LaIrSbO6 (space group P312, trigonal), neutral O vacancy (V_O), 27-atom supercell, referenced to the pure elements / r2SCAN-L (remark: doubtful: it includes the strain energy of another functional's geometry) / defect formation enthalpy ΔH_f: 3.18 eV
ZrSnS4, neutral Sn-on-Zr antisite in a sheet, 36-atom cell / r2SCAN+D3(BJ)-ATM / EA: 5.51 eV
TiTaCo3Cu (space group R3m, rhombohedral) / optPBE-vdW / electronic density of states near the Fermi level (within about 0.4 eV): 1.358 states/eV per atom
Sr2ZnGeN (space group P21/m), (010) surface, 7.5 Å film / optB88-vdW / work function φ: 3.09 eV
In2AlSb3 (space group Pmmn, orthorhombic), (100)-oriented surface, 7.5 Å thick / r²SCAN (remark: doubtful: it includes the strain energy of another functional's geometry) / surface energy γ: 0.47 J/m^2
Ca2Pt4Al3Si (space group P-4m2, tetragonal), neutral antisite Ca on the Pt sublattice (Ca_Pt) (site 1 of 3), 30-atom supercell, referenced to the pure elements / r²SCAN / defect formation enthalpy ΔH_f: 3.18 eV
Ca2Pd3Sn2 (space group R3m, rhombohedral) / HSE06 / electronic density of states near the Fermi level (within about 0.4 eV): 0.426 states/eV per atom
SnWO5 (space group C2, monoclinic), In substituting for Sn (In_Sn), 1-in-4 replacement / GGA-PBEsol / ΔE_sub: 2.10 eV
Heusler TiNi2Ga (space group Fm-3m) / GGA-PBEsol / electronic density of states near the Fermi level (within about 0.2 eV): 0.830 states/eV per atom / mean Fermi speed: 2.759 10⁵ m/s
La2Pt2Pd4B (space group I4/mmm, tetragonal), neutral interstitial N (N_i), 36-atom supercell, referenced to the pure elements / AM05 (remark: doubtful: it includes the strain energy of another functional's geometry) / defect formation enthalpy ΔH_f: -0.31 eV
CoPtSe4, Al substituting for Co (Al_Co) in a sheet, 1-in-6 replacement / BEEF-vdW / electronic density of states near the Fermi level (within about 0.4 eV): 0.769 states/eV per atom
HfTa5W6 (space group C2/m, monoclinic), neutral antisite Ta on the W sublattice (Ta_W) (14-fold site), 24 atoms/cell / HSE06 / electronic density of states near the Fermi level (within about 0.4 eV): 0.747 states/eV per atom
Pd4Ge (space group Cmmm), neutral H interstitial, 30-atom cell / LDA / electronic density of states near the Fermi level (within about 0.4 eV): 0.473 states/eV per atom
Ga3Al4P6As (space group Cm, monoclinic), In substituting for Ga (In_Ga) (site 1 of 3), 1-in-9 replacement / LC-ωPBE / calculated maximum gap around the Fermi energy: 6.493 eV / calculated energy gap between occupied and unoccupied states: 6.493 eV
Ba2Cu2HfS5 (space group C2/m, monoclinic), (010)-oriented surface, 7.8 Å thick / HSE06 (remark: doubtful: it includes the strain energy of another functional's geometry) / surface energy γ: 0.46 J/m^2
TaW2Mo (space group Fm-3m, cubic), neutral W vacancy (V_W), 32 atoms/cell / r²SCAN / electronic density of states near the Fermi level (within about 0.4 eV): 0.541 states/eV per atom
Fe3Si (space group Fm-3m), Ni substituting for Si, 1 in 8 / PET-OMat-S (machine-learned potential) / ΔE_sub: 1.87 eV
strontium stannate (SrSnO3) (space group Imma, orthorhombic) / MGGAC / calculated maximum gap around the Fermi energy: 3.190 eV / calculated energy gap between occupied and unoccupied states: 3.190 eV; vs expt.: SrSnO3 (Pnma): band gap = 3.9 eV (powder, 295 K, UV-Vis-NIR reflectance)
L21 ScCu2Ga, W substituting for Sc (W_Sc), 1-in-8 replacement / MACE-MPA-0 (machine-learned potential) / ΔE_sub: 2.77 eV
WMoIrRh (space group Pmmm, orthorhombic), neutral Ir vacancy (V_Ir), 32 atoms/cell / HSE06 / electronic density of states near the Fermi level (within about 0.4 eV): 0.477 states/eV per atom
La2RuSi (space group R3m), neutral Ru vacancy, 28-atom cell, from the pure elements / rev-vdW-DF2 (remark: doubtful: it includes the strain energy of another functional's geometry) / defect formation enthalpy ΔH_f: 1.64 eV
Zr2CoSi2 (space group C2/m), (010) surface, 3.8 Å film / HSE12s / work function φ: 4.20 eV
InGa2Al2Sb5 (space group Cm, monoclinic), Mg substituting for Ga (Mg_Ga) (site 1 of 2), 1-in-6 replacement / GGA-PBEsol (remark: doubtful) / ΔE_sub: 0.13 eV
IrPd2Te6 (space group P-31m, trigonal), (10-10)-oriented surface, 12.3 Å thick / LDA / electronic density of states near the Fermi level (within about 0.2 eV): 0.626 states/eV per atom
Al4Se5S (space group Cm) / r²SCAN / m_e*: 0.38 m0
SrB2C2 (space group I4/mcm, tetragonal) / GAM / elastic tensor component C33: 157.6 GPa / elastic tensor component C44: 53.48 GPa / isotropic Poisson ratio (VRH): 0.211 / polycrystalline longitudinal elastic wave velocity v_l: 8.254 km/s / transverse sound velocity v_t of the polycrystalline aggregate: 4.995 km/s / θ_D from elastic constants: 718.9 K
SrHN (space group I4mm, tetragonal), (110)-oriented surface, 13.2 Å thick / r2SCAN+SOC / surface energy γ: 0.28 J/m^2
nickel(II) chloride (NiCl2) (space group P6_3mc, hexagonal), nanosheet, 2-layer slab / HSE06 / total magnetic moment per atom: 0.67 μB/atom
CoFe2Se4 (space group C2/m, monoclinic) / BEEF-vdW / electronic density of states near the Fermi level (within about 0.2 eV): 0.751 states/eV per atom / spin polarization near the Fermi level: -18.57 % / largest single-site spin moment (m_max): 1.211 μB
Ca2PdAu (space group Fm-3m), (110) surface, 7.5 Å film / r²SCAN (remark: doubtful) / electronic density of states near the Fermi level (within about 0.2 eV): 0.425 states/eV per atom
Sc3Rh2Al (space group P4/mmm, tetragonal) / r²SCAN / formation energy: -0.89 eV atom⁻¹
Ca5Al4 (space group C2/m, monoclinic), neutral Ca vacancy (V_Ca) (7-fold site), 36 atoms/cell / LDA / electronic density of states near the Fermi level (within about 0.4 eV): 0.775 states/eV per atom